Calculated properties

1. HfTa₂NbO₈ (Imm2, orthorhombic), uniaxial [010] strain of -1%: PBE calculated band gap 0.0 eV
2. AlB2N3 (P63mc): HSE06@PBE calculated band gap 5.1 eV
3. SnSi₃O₈ (P4̄, tetragonal): LDA calculated band gap 3.9 eV
4. In₂TeSe (Cm, monoclinic): PBE+D3(BJ) calculated band gap 0.4 eV
5. GeTiO3 (R-3): HSE06 calculated band gap 2.1 eV
6. Mo₂Se₃Te (Imm2, orthorhombic), -0.75% isotropic strain within the (010) plane: PBE+D3(BJ) calculated band gap 0.7 eV; vs experiment: Mo2Se3Te (alloy, P63/mmc): optical gap 1.42 eV (1 layer, photoluminescence peak)
7. MgSnZn₂O₄ (P3m1, trigonal): LDA (remark: doubtful: the gap is so narrow that the bands may be crossed or inverted) calculated band gap 0.1 eV
8. SnWO5 (Cc): HSE06@PBE calculated band gap 3.5 eV
9. rutile hafnium oxide: revPBE calculated band gap 4.0 eV; vs experiment: HfO2 (phase not stated): band gap 5.68 eV (approximate value)
10. MgCr2O4 (Fd-3m): PBE (remark: not the ground state) calculated band gap 1.1 eV; vs experiment: MgCr2O4 (Fd-3m): optical gap 1.95 eV (nanostructure, diffuse reflectance)
11. LiAg₂Al (Fm3̄m, cubic): LDA (VWN) calculated band gap 0.0 eV
12. CdZn₂S₂Te (Imm2, orthorhombic), same cell size and shape as MgZn₂S₂Te: PBEsol calculated band gap 0.5 eV
13. GaAlO₃ (R3̄c, rhombohedral): LDA calculated band gap 3.0 eV; vs experiment: GaAlO3 (alloy, R-3c): band gap 6.45 eV (film, XPS energy-loss onset)
14. TiTaO₄ (R3̄m, rhombohedral): r²SCAN calculated band gap 0.0 eV
15. rutile tin dioxide (P4₂/mnm, tetragonal), +1% isotropic strain within the (001) plane: PBEsol calculated band gap 0.8 eV; vs experiment: unstrained SnO2 (rutile, P42/mnm): band gap 3.8 eV (powder, UV-vis-NIR diffuse reflectance)
16. marcasite iron disulfide: r2SCAN+SOC calculated band gap 1.3 eV
17. Sb₂AsPO₁₀ (C2, monoclinic), uniaxial [001] strain of -2.25%: PBE calculated band gap 2.3 eV
18. wurtzite aluminum phosphide (P6₃mc, hexagonal): HSE06@PBE calculated band gap 2.7 eV; vs experiment: AlP (F-43m): band gap 2.5 eV
19. ScAlN₂ (P4/mmm, tetragonal), +1% isotropic strain within the (110) plane: r2SCANh calculated band gap 1.8 eV
20. calcite-type indium borate: mBJ calculated band gap 4.9 eV; vs experiment: band gap 5.3 eV (calcite type, powder)
21. InP (indium phosphide): HSE06@PBE calculated band gap 1.3 eV; vs experiment: band gap 1.35 eV (sphalerite, at Γ)
22. Ga₂PAs (P3m1, trigonal): PW91 calculated band gap 0.6 eV; vs experiment: Ga2PAs (alloy, F-43m): band gap 2.0 eV (300 K)
23. GaAlInP3 (Cm): PBEsol0 calculated band gap 2.8 eV
24. Ag2Bi3 (P-3m1): PBE calculated band gap 0.0 eV
25. B₆N₅P (R3, rhombohedral), under biaxial strain of -3.6% in the (0001) plane, other dimensions fixed: GW (G0W0 from PBEsol) calculated band gap 4.3 eV
26. CaHfPt₂ (Amm2, orthorhombic), same cell size and shape as BaHfPt₂: PBE calculated band gap 0.0 eV
27. PbSb2O6-type CaSb2O6 (P-31m): PBEsol calculated band gap 2.8 eV; vs experiment: band gap 3.6 eV (layered structure)
28. YTaO4 (P-4m2): HSE06 calculated band gap 3.9 eV; vs experiment: YTaO4 (phase not stated): optical gap 5.0 eV (luminescence excitation spectrum)
29. HfZr₃Se₈ (P3̄m1, trigonal), +0.8% isotropic strain within the (0001) plane: PBE+D3(BJ) (remark: doubtful: the gap is so narrow that the bands may be crossed or inverted) calculated band gap 0.1 eV
30. SrTiO₃ (strontium titanate) (P6₃/mmc, hexagonal), uniaxial [11̄00] strain of +1%: HSE06 calculated band gap 3.3 eV; vs experiment: unstrained SrTiO3 (cubic perovskite, Pm-3m): band gap 3.1 eV
31. TiSiO4 (Cmmm), +3% biaxial strain in the (001) plane: B3LYP calculated band gap 3.0 eV
32. 6H-silicon carbide (P6₃mc, hexagonal): PBE+D3 calculated band gap 2.1 eV; vs experiment: band gap 2.9 eV (6H)